Simulation summary

crystal & space group & system & functional & remark & result & measured \\
\hline
orthorhombic InNbTeO5(TeO3) & Pca21 & - & r2SCAN+rVV10 & - & modulus of rigidity (G) 44 GPa; elastic modulus 113 GPa & - \\
Zn12ZrGe5O24 & P1 & (1-10) surface & r²SCAN & - & surface energy γ 1.1 J/m² & - \\
tetragonal La4Sn2O & I4/mmm & - & r²SCAN & - & D_calc 6.39 g/cm3; formation energy with respect to competing phases 34 meV/atom; atomization energy per atom 5.06 eV/atom; density of states at the Fermi energy 0.47 per eV per atom & - \\
cubic CaSn3 & Pm-3m & (111) slab & r²SCAN & - & surface energy γ 0.5 J/m² & - \\
CuNbO3F & P-1 & (110) surface & r2SCAN+rVV10 & about 1.1 eV less on a face of like energy & semilocal ionization energy 7.70 eV; E_vac − E_CBM (semilocal DFT) 6.57 eV & - \\
monoclinic MgTeO4 & P21/c & - & HSE & - & computed minimum vertical gap between the valence and conduction bands 3.44 eV; computed energy gap including spin-orbit interaction 3.45 eV; D_calc 5.38 g/cm3; formation energy with respect to competing phases -51 meV/atom & - \\
Sr2GaO3Br & P4/nmm & - & r²SCAN & - & D_calc 5.19 g/cm3; formation energy with respect to competing phases 3 meV/atom; atomization energy per atom 4.96 eV/atom & - \\
monoclinic BaSbBr & P21/m & neutral bromine vacancy (V_Br), Br-rich & r2SCAN+rVV10 & - & E_form 4.4 eV & - \\
tetragonal Sr3Ge2O7 & I4/mmm & - & r²SCAN & - & modulus of rigidity (G) 96 GPa; elastic modulus 237 GPa & - \\
alpha-BaZn2As2 & Pnma & - & QSGW with the vertex & - & fundamental gap from vertex-corrected quasiparticle self-consistent GW 1.06 eV; minimum direct band gap from QSGW with vertex corrections 1.06 eV & BaZn2As2 (tetragonal ThCr2Si2-type (beta), I4/mmm): band gap 0.23 eV (ceramic, four-probe dc conductivity) \\
monoclinic Ba6Sc2Al4O15 & P2/c & (100) slab & r²SCAN & with the H2O split & H2O adsorption energy -1.60 eV & - \\
Rh4GaGe3 & R3 & (10-11) surface & r²SCAN & - & surface energy γ 1.3 J/m² & - \\
Mn8FeNi9Al18 & C2/m & - & r²SCAN & - & computed VBM–CBM gap 0.0 eV & - \\
YPd5Te & P4/mmm & - & r²SCAN & - & incompressibility 128 GPa & - \\
Y4InTe3 & Pm-3m & - & r2SCAN+rVV10 & - & formation energy -1.3 eV/atom & - \\
chalcopyrite CdSiAs2 & I-42d & - & r²SCAN & - & hydrogenic donor ionization energy E_D 5.6 meV; hydrogenic donor radius 92.3 Å; static dielectric constant for point-charge screening 13.9 & - \\
PtGe32Si31 & P-43m & - & r²SCAN & - & D_calc 4.12 g/cm3; formation energy with respect to competing phases 46 meV/atom; atomization energy per atom 4.26 eV/atom; density of states at the Fermi energy 0.09 per eV per atom & - \\
rhombohedral Bi2CoFeO6 & R3 & - & r²SCAN & - & volume 12 Å³ per atom & - \\
tetragonal AgCuCdSnSe4 & I-4 & - & r2SCAN+rVV10 & - & incompressibility 58 GPa & - \\
triclinic Hf7ZrO16 & P-1 & - & r²SCAN & - & elongation ratio of the Wulff shape 1.1; flatness of the Wulff construction 1.06; percentage area of the main crystallographic form in the equilibrium habit 15 %; average surface energy γ_avg of the Wulff particle 1.50 J/m²; nanoparticle formation energy (size 5 nm) -3.652 eV/atom; sphericity of the equilibrium crystal shape 0.915 & - \\
monoclinic Ag2InGaTe2Se2 & C2 & - & r2SCAN+rVV10 & - & D_calc 5.85 g/cm3; formation energy with respect to competing phases 23 meV/atom; atomization energy per atom 3.18 eV/atom & - \\
orthorhombic PbGa2O5 & Cmcm & (110) slab & r²SCAN & - & ionization energy 6.8 eV & - \\
monoclinic Ca2ScTaO6 & P21/c & - & GGA-PBEsol & - & net spin moment 0.0 μB/atom & - \\
Fe6CoGe & R-3m & (11-20) surface, slab: large & the study of adsorption in BEEF-vdW (on RPBE's structures) & - & BEEF-vdW ensemble uncertainty in the O adsorption energy 0.20 eV & - \\